DFT results

HSE06 run on Ga5Al3P8 (Amm2), -2% uniaxial strain along [001] finished: volume = 20 Å³/atom
PBEsol run on Sn4GePb3 (P3m1, No. 156) finished: volume = 35 Å³/atom
SevenNet-0 (machine-learned potential) run on Ag3CuS2 (I41/a), -0.8% biaxial strain in the (001) plane finished: volume = 20 Å³/atom; vs expt.: unstrained Ag3CuS2 (I41/amd): volume 18.41 Å³/atom (diffraction)
HSE06 run on CsPbBr3 (Cmcm, No. 63), ε_[100] = -1%, uniaxial finished: volume = 40 Å³/atom; vs expt.: unstrained CsPbBr3 (Pnma): volume 39.83 Å³/atom (diffraction)
r2SCAN run on Cu5Sn (Cmmm, No. 65), external pressure of 8 GPa finished: volume = 13 Å³/atom
r2SCAN run on Sc3PtGaAl2SnGe (Ima2, No. 46) finished: volume = 19 Å³/atom
PBEsol run on Pr2MnIr2 (C2/m, No. 12) finished: volume = 20 Å³/atom
HSE06 run on BaCaSnAs2 (Cmc21) finished: volume = 30 Å³/atom